Computed values

Within DFT (r2SCAN), Hf2TlC [P63/mmc] is found to have a logarithmic average phonon frequency ω_log in r2SCAN of 18.1 meV and a r2SCAN-calculated λ × mean-squared phonon energy of 167 meV². Within DFT (PBEsol), GaMgBaNaSe4 [I-4] is found to have a ΔHf of -1.24 eV per atom. Within DFT (r2SCAN), wurtzite MgS [P63mc] is found to have a volume of 22.7 Å³ per atom. In the lab, MgS (Fm-3m) shows a volume of 17.61 Å³/atom (diffraction). Within hybrid DFT (HSE06), TaCu2AgTe4 [P-42m] is found to have a calculated band gap Eg of 1.74 eV. Within DFT (r2SCAN), Al3Ru2ReGe2(103) surface [P4mm] is found to have a surface energy of 2.15 J m-2. Within hybrid DFT (HSE06), Ag2BeSiSe4 [I-4] is found to have a calculated minimum vertical gap between the valence and conduction bands of 2.45 eV. Within DFT (r2SCAN), BeLa2O4(210) surface [Pnma] is found to have a surface energy of 0.67 J m-2. Within linear response in r²SCAN, ordered Hf0.125Zr0.875N [Fm-3m] is found to have an electron-phonon interaction constant λ of 0.85.